With DFT-PBEsol, we obtain for a free-standing 2D crystal of Ta2WS6 a formation energy from the elements of -1.02 eV/atom.
Calculations on the (100) surface of Ga3Al2As5 in Imm2 (6.1 Å film) with DFT-PBE yield an E_vac − E_CBM of 4.80 eV.
With DFT-PBEsol, we obtain for the (001) surface of SrSi2 in P4332 (9.7 Å film) an electron work function of 3.60 eV.
With DFT-PBE, we obtain for a (0 0 1)-oriented B20 CoSi surface (17.7 Å film) an E_surf of 1.91 J m-2.
With PBE+D3(BJ), we obtain for a sheet of CdTeMoO6 in P-421m (1 layer) (remark: doubtful) a hole effective mass (harmonic mean over directions) of 2.432 m0.
Calculations on a (11-20)-oriented Hg3SeTe2 surface in P3m1 (9.0 Å film) with PET-OMAD-S (machine-learned potential) yield an E_surf of 0.14 J m-2.
With PBE0@PBE, we obtain for a free-standing 2D crystal of t-BaSnF4 (1 layer) a calculated electronic band gap of 5.87 eV.
Calculations on a (11-20)-oriented BAlAsSb surface in R3m (5.8 Å film) with DFT-PBE yield an average distance from each atom to its closest neighbor of 2.212 Å, a distance between the top and bottom atomic planes of the slab of 4.508 Å and a minimum atomic pair distance r_min of 2.032 Å.
With r2SCAN+D3(BJ)-ATM, we obtain for YGaAlN3 in Cc a hole effective mass (harmonic mean over directions) of 1.226 m0.
Calculations on a (11-20)-oriented HfNbCN surface in R3m (8.0 Å film) with DFT-PBE yield an average distance from each atom to its closest neighbor of 2.126 Å, a distance between the top and bottom atomic planes of the slab of 6.388 Å and a minimum atomic pair distance r_min of 2.063 Å.
Calculations on As_Pb in Ca2Au2Pb in P4/mbm (1 in 6) with rSCAN yield a N(E) within ~0.4 eV of EF of 0.378 states/eV per atom.
With vdW-DF-cx, we obtain for a (0 1 0)-oriented NiCu2 surface in Immm (7.0 Å film) (remark: doubtful: it includes the strain energy of another functional's geometry) an E_surf of 2.55 J m-2.
Calculations on the (11-20) surface of NiAs-type AlAs in P63/mmc (5.6 Å film) with DFT-PBEsol yield an average distance from each atom to its closest neighbor of 2.507 Å, a distance between the top and bottom atomic planes of the slab of 4.365 Å and a minimum atomic pair distance r_min of 2.503 Å.
With DFT-PBEsol, we obtain for Mg3Zn3Te5Se in P31m a hole effective mass (harmonic mean over directions) of 0.324 m0, a modulus of rigidity (Hill average) of 15.76 GPa, an E_VRH of 42.18 GPa, a highest phonon frequency at q = 0 for the cell used in the calculation of 288.8 cm⁻¹, an enthalpy of mixing ΔH_mix from the P3m1 end members MgZnTe2 and MgZnSe2 of 23.09 meV per atom and a ν_VRH of 0.338.
With r2SCAN+D3(BJ), we obtain for SnF4 in I4/mmm a calculated minimum direct energy gap of 4.261 eV.
With DFT-PBEsol, we obtain for a (11-20)-oriented ZrVC2 surface in R-3m (7.8 Å film) a N(E) within ~0.2 eV of EF of 0.371 states/eV per atom.
With DFT (LDA), we obtain for Sn3Ge2C3 in Cmm2 a formation energy from the elements of 0.76 eV/atom.
With rev-vdW-DF2, we obtain for Nb_W (next to 6 Te) in WSeTe in P-6m2 (under -0.5% of biaxial strain in the (0001) plane, 1 in 8) (remark: doubtful) a ΔE_sub of -0.92 eV.
With DFT-PBEsol, we obtain for TaW2Ge2Si4 in Cm a formation energy from the elements of -0.33 eV/atom.
Calculations on Sb_Cd in CdZn3SO3 in Pm (under +1.5% of biaxial strain in the (001) plane (on the ordered crystal's own axes), 1 in 4) with DFT-PBEsol yield a lattice constant a of 5.555 Å, a lattice constant b of 3.516 Å, a lattice parameter c of 6.202 Å, a mean dopant–neighbour distance over the 4 closest atoms of 2.338 Å and a relative change in volume per atom of 1.244 %.
With DFT-r2SCAN, we obtain for Al_Ni (site 2 of 3) in VCo4Ni3Si4 in Pm (1 in 6) a N(E) within ~0.4 eV of EF of 0.696 states/eV per atom.
Calculations on a (1 1 0)-oriented zinc-blende CdTe surface in F-43m (6.9 Å film) with DFT-PBE yield a calculated minimum direct energy gap of 1.719 eV. In experiments on bulk CdTe (zinc blende, F-43m), the band gap is 1.5 eV.
Calculations on P_S (next to 3 Sn) in Sn2PtS4Se2 in P-3m1 (1 in 16) with rev-vdW-DF2 yield a ΔE_sub of 1.65 eV.
Calculations on neutral P_i in InAlPAs in R3m (under -1.5% of biaxial strain in the (0001) plane (on the ordered crystal's own axes), 28-atom cell) with vdW-DF-cx (remark: doubtful: the moment doesn't fit the electron count, so bands are partly filled on this k-mesh) yield a calculated largest energy gap near the Fermi level of 0.714 eV and a calculated energy gap between occupied and unoccupied states of 0.000 eV.
Calculations on neutral V_Zn in wurtzite ZnSe (under +2% of biaxial strain in the (0001) plane, 36-atom cell, Se-rich) with DFT (LDA) yield a formation enthalpy of 2.29 eV.
Calculations on SiC in Pmma with GFN1-xTB (tight binding) yield a N(E) within ~0.4 eV of EF of 0.186 states/eV per atom.
With DFT-PBEsol, we obtain for the (110) surface of TaAs in I41md (4.9 Å film) an E_surf of 1.76 J m-2.
Calculations on LiAgBi2O6 in R3 with DFT-PBEsol yield a formation energy from the elements of -0.91 eV/atom.
Calculations on Lu3ScAu4Sn4 in P-43m with DFT-HSE06 yield a calculated electronic band gap of 0.18 eV.
With DFT-r2SCAN, we obtain for rock-salt PbSe (remark: doubtful: it includes the strain energy of another functional's geometry) a formation energy from the elements of -0.68 eV/atom. In experiments on PbSe (Fm-3m), the formation enthalpy is -100 kJ/mol, or -0.5182 eV/atom (clausthalite, 298.15 K).
Calculations on a (10-10)-oriented AgCu2 surface in P-3m1 (4.7 Å film) with DFT-PBEsol yield an E_surf of 1.43 J m-2.
With HSE06@PBE, we obtain for a sheet of GaSe in P-6m2 (3 layers) an ionization potential (IP) of 5.67 eV. In the lab, GaSe (P-6m2) shows an ionisation energy of 5.4 eV (ultraviolet photoemission in ultrahigh vacuum).